DFT results

beryl (Be₃Al₂Si₆O₁₈)
functional: optB88-vdW
rigidity modulus μ of the isotropic aggregate: 73.1 GPa
Young's modulus (isotropic average): 192 GPa
orientation-averaged Poisson's ratio: 0.315
C11: 292 GPa
C12: 124 GPa
C13: 116 GPa
expt.: shear modulus 78.8 GPa (beryl, single crystal, 298 K), Poisson's ratio 0.309 (beryl, single crystal, 298 K, sample of density 2.698 g/cm3, Hill average from single-crystal elastic constants, ultrasonic pulse), C11 308.5 GPa (hexagonal, single crystal, 298 K), C12 128.9 GPa (hexagonal, single crystal, 298 K), C13 118.5 GPa (hexagonal, single crystal, 298 K)

Y₂Mo₄O₁₅ (space group P2₁/c, No. 14)
functional: revPBE
E_f: -2.35 eV per atom

Sr2Si5N8 (space group Pmn21)
functional: r2SCAN+D3
computed energy gap: 3.75 eV
expt.: optical gap 4.4 eV (approximate, reflection spectrum)

V₂AlC MAX phase (space group P6₃/mmc, No. 194)
functional: PET-OMat, harmonic, on a structure that the potential relaxed and DFT didn't
remark: without LO-TO splitting
highest optical phonon frequency at Γ: 683 cm-1

rock-salt GdAs
functional: revPBE
computed energy gap: 0.00 eV

spinel ZnGa2O4 (space group Fd-3m)
functional: r2SCAN+D4
remark: without LO-TO splitting
highest optical phonon frequency at Γ: 717 cm-1
expt.: highest zone-centre phonon 714 cm⁻¹ (Raman)

Ba₂SmInSe₅ (space group Cmc2₁, No. 36), on the r2SCAN+rVV10 structure
functional: G₀W₀@HSE06
remark: 4f levels left out
computed smallest valence-to-conduction band separation at the same k-point: 2.60 eV

H₄B₂O₄ (space group P2₁/c, No. 14)
functional: revTPSS
remark: it relaxed far from the starting structure
unit-cell edge length a: 10.017 Å
length of lattice vector b: 7.716 Å
c: 9.578 Å
unit cell parameter beta: 133.68 deg

AgBiP₂Se₆ (space group R3̄, No. 148), on the r2SCAN+rVV10 structure
functional: CAM-B3LYP
computed energy gap: 4.43 eV
expt.: band gap 1.4 eV (powder, 295 K, diffuse reflectance)

BaV₂O₆·H₂O (space group P2₁2₁2₁, No. 19)
functional: PBE0
bulk modulus B: 29 GPa

Os2Si3 (space group Pbcn)
functional: PBE0
computed energy gap: 2.13 eV
expt.: band gap 2.3 eV (orthorhombic)

Sr₂(VO)₃(SeO₃)₅ (space group Pnma, No. 62), on the r2SCAN+U structure
functional: CAM-B3LYP
computed smallest valence-to-conduction band separation at the same k-point: 7.48 eV